| formula | symmetry | functional | bulk modulus [GPa] | measured |
|---|---|---|---|---|
| B1 MgO | - | DFT (PBE) | 153 | bulk modulus 162 GPa (halite) |
| ordered GeSe₀.₅Te₀.₅ | R-3m, #166 | PET-OMat-S (machine-learned potential) | 52 | GeSe0.5Te0.5 (alloy, R3m): bulk modulus 43 GPa (synchrotron powder XRD in a diamond anvil cell) |